Computed values

1. Hf₂SiO (P6₃/mmc, #194): DFT-LDA average volume per atom 13.9 Å^3/atom
2. BaSrAu₄O₄ (I4̄m2, #119): DFT-LDA mh* (harmonic average over directions) 0.279 mₑ
3. BaCa4O5 (C2/m): PET-OMAD-S (machine-learned potential) lowest zone-center optical phonon frequency (negative if imaginary) 82.33 cm^-1, orientation-averaged phonon thermal conductivity at 300 K 2.223 W/(m K), κl,avg (300 K, no isotope scattering) 2.229 W/(m K)
4. HfZrTiN₂ (R3m, #160): GGA-PBEsol (remark: without LO-TO splitting) top zone-centre optical mode 520 cm^-1
5. B19 TiPd (Pmma, #51): rev-vdW-DF2 average volume per atom 15.5 Å^3/atom; vs measured: TiPd (Pm-3m): volume = 16.08 Å³/atom (diffraction)
6. monoclinic VBiO₄ (C2/c, #15): HSE (remark: without LO-TO splitting) top zone-centre optical mode 857 cm^-1; vs measured: highest zone-centre phonon = 831 cm⁻¹ (295 K, Raman scattering)
7. NbPt₂Al₃ (P4/mmm, #123): r²SCAN calculated density 10.30 g cm⁻³, mean nearest-neighbour distance 2.693 angstrom, lattice constant a 2.897 angstrom, lattice parameter c 10.83 angstrom, Pt-site bond length averaged over the 8 nearest neighbours 2.660 angstrom
8. KLiMgSe₂ (I4̄m2, #119): GGA-PBEsol bulk modulus B0 24 GPa
9. Cs₂Ag₂SeTe (P6̄m2, #187): GGA-PBEsol (remark: without LO-TO splitting) top zone-centre optical mode 162 cm^-1
10. Cu3Rh (P63/mmc): MACE-MPA-0 (machine-learned potential) average volume per atom 12.6 Å^3/atom
11. rhombohedral potassium niobium oxide, +2% biaxial strain in the (0001) plane: SevenNet-0+D3(BJ) (machine-learned potential) energy difference ΔE with respect to the unstrained lattice 8.275 meV per atom, mean in-plane normal stress in the tension-positive convention 4.825 GPa
12. NaAgS (Cmme, #67): r²SCAN mh* (harmonic average over directions) 0.788 mₑ